GGA-PBEsol gives Si replacing As (SiAs) in HZn2AsO5 in P-1 (sublattice concentration 1/4) a lattice constant a of 5.579 Å, a lattice constant b of 5.771 Å, a lattice constant c of 6.689 Å, a mean distance from the doped site to its 4 nearest neighbours of 1.642 Å and a change in volume per atom of -1.876 %.
GGA-PBEsol predicts that Si replacing Al (SiAl) in GaAlAs2 in P3m1 ((0001)-oriented, in-plane biaxial strain of -0.8%, 1 of 9 sites doped) has a lattice constant a of 3.979 Å, a lattice constant c of 6.627 Å, a mean distance from the doped site to its 4 nearest neighbours of 2.396 Å and a change in volume per atom of 0.006 %.
r²SCAN gives P replacing Sb (PSb) in pyrite-type gold diantimonide (sublattice concentration 1/16) a lattice constant a of 6.688 Å, a mean distance from the doped site to its 4 nearest neighbours of 2.604 Å and a change in volume per atom of -1.902 %.
r²SCAN predicts that Cl replacing C (ClC) in Zr2CN in R-3m (sublattice concentration 1/8) has a lattice constant a of 3.317 Å, a lattice constant c of 32.44 Å, a mean distance from the doped site to its 6 nearest neighbours of 2.540 Å and a change in volume per atom of 2.257 %.
r²SCAN gives In substituting for C in Ge5C in I-4m2 (1 in 5) a lattice constant a of 3.837 Å, a lattice constant c of 16.15 Å, a mean distance from the doped site to its 4 nearest neighbours of 2.661 Å and a change in volume per atom of 4.955 %.
GGA-PBEsol predicts that KCu3S2 in C2/m has a lattice constant a of 14.37 Å, a lattice constant b of 3.828 Å, a lattice constant c of 8.157 Å, a density of 4.727 g/cm³, a mean distance to the nearest neighbour of 2.401 Å and a β of the conventional cell of 113.0 °. In experiments on KCu3S2 (C2/m), a = 14.773, b = 3.946, c = 8.182 Å (single crystal, X-ray diffraction, on the paper's own axes) and the density is 4.46 g/cm³ (CsAg3S2 type, X-ray density, X-ray diffraction).
r2SCAN+D3(BJ) predicts that As replacing Se (AsSe) (site 4 of 4) in Zr2SSe2Te in P3m1 (sublattice concentration 1/12) has a lattice constant a of 3.742 Å, a lattice constant c of 25.98 Å, a mean distance from the doped site to its 3 nearest neighbours of 2.617 Å and a change in volume per atom of 0.308 %.
GGA-PBEsol predicts that B substituting for Si in α-cristobalite SiO2 in P41212 (1 in 8) has a lattice constant a of 4.956 Å, a lattice constant c of 6.826 Å, a mean distance from the doped site to its 4 nearest neighbours of 1.455 Å and a change in volume per atom of -6.310 %.
GGA-PBEsol predicts that GeSiO2S2 in C2 has a lattice constant a of 7.655 Å, a lattice constant b of 7.952 Å and a lattice constant c of 7.364 Å.
GGA-PBE predicts that F replacing O (FO) (next to 3 Mg and 2 Zn) in MgZnO2 in P-6m2 (sublattice concentration 1/16) has a lattice constant a of 3.520 Å, a lattice constant c of 4.406 Å, a mean distance from the doped site to its 5 nearest neighbours of 2.210 Å and a change in volume per atom of 2.064 %.
GGA-PBE gives AgZn2InSe4 in P1 a lattice constant a of 4.173 Å, a lattice constant b of 7.264 Å and a lattice constant c of 7.310 Å.
GGA-PBEsol predicts that Al3GaN4 in Pm has a lattice constant a of 5.043 Å, a lattice constant b of 3.130 Å, a lattice constant c of 5.417 Å, a density of 4.014 g/cm³, a mean distance to the nearest neighbour of 1.897 Å and a mean distance from Al to its 4 nearest neighbours of 1.897 Å.
GGA-PBEsol gives Gd2O2Se in P-3m1 a lattice constant a of 3.854 Å, a lattice constant c of 6.817 Å, a density of 8.057 g/cm³, a mean distance to the nearest neighbour of 2.431 Å and a shortest distance between two atoms of 2.295 Å. Experiment gives Gd2O2Se (P-3m1) a = 3.891, c = 6.883 Å (single crystal, single-crystal diffraction).
GGA-PBEsol gives Ba4Nb2O9 in P63/m a lattice constant a of 6.065 Å and a lattice constant c of 16.55 Å.
GGA-PBE predicts that B replacing Si (BSi) in beta-trisilicon tetranitride (sublattice concentration 1/12) has a lattice constant a of 7.605 Å, a lattice constant c of 2.898 Å, a mean distance from the doped site to its 4 nearest neighbours of 1.616 Å and a change in volume per atom of -2.449 %.
GGA-PBE gives yttrium orthoniobate in P2/c a lattice constant a of 5.133 Å, a lattice constant b of 5.487 Å and a lattice constant c of 5.339 Å.
rev-vdW-DF2 predicts that Cl replacing Se (ClSe) (site 3 of 4) in PtSSe in P3m1 (sublattice concentration 1/12) has a lattice constant a of 3.677 Å, a lattice constant c of 19.86 Å, a mean distance from the doped site to its 3 nearest neighbours of 2.570 Å and a change in volume per atom of 0.120 %.
GGA-PBE gives TaTiO4 in Cmmm a lattice constant a of 6.678 Å, a lattice constant b of 6.815 Å, a lattice constant c of 3.022 Å, a density of 7.072 g/cm³, a mean distance to the nearest neighbour of 2.018 Å and a shortest distance between two atoms of 2.011 Å.
PBE+D3(BJ) predicts that In4Te2SeS in Pm has a lattice constant a of 7.122 Å, a lattice constant b of 4.159 Å, a lattice constant c of 8.949 Å, a density of 5.426 g/cm³, a mean distance to the nearest neighbour of 2.670 Å and a β of the conventional cell of 107.6 °.
GGA-PBEsol gives Au replacing Pt (AuPt) (site 1 of 2) in WMoPt2 in Pmm2 (doped with 12.5% gold) a lattice constant a of 2.735 Å, a lattice constant b of 4.475 Å, a lattice constant c of 4.927 Å, a mean distance from the doped site to its 12 nearest neighbours of 2.794 Å and a change in volume per atom of 0.795 %.
GGA-PBE gives Li substituting for Zn (site 2 of 3) in CdZn3O4 in P3m1 (1 in 12) a lattice constant a of 3.337 Å, a lattice constant c of 10.97 Å, a mean distance from the doped site to its 4 nearest neighbours of 2.026 Å and a change in volume per atom of -1.300 %.
PBE+D3(BJ) gives VSnS2Se2 in Pm a lattice constant a of 5.642 Å, a lattice constant b of 3.498 Å, a lattice constant c of 6.438 Å, a density of 5.121 g/cm³, a mean distance to the nearest neighbour of 2.444 Å and a β of the conventional cell of 91.13 °.
PBE+D3(BJ) gives Br replacing S (BrS) in Pt2SSe2Te in P3m1 (sublattice concentration 1/4) a lattice constant a of 3.817 Å, a lattice constant c of 9.798 Å, a mean distance from the doped site to its 3 nearest neighbours of 2.705 Å and a change in volume per atom of 2.676 %.
GGA-PBEsol gives iron thioindate in I41/amd a lattice constant a of 7.423 Å and a lattice constant c of 10.50 Å.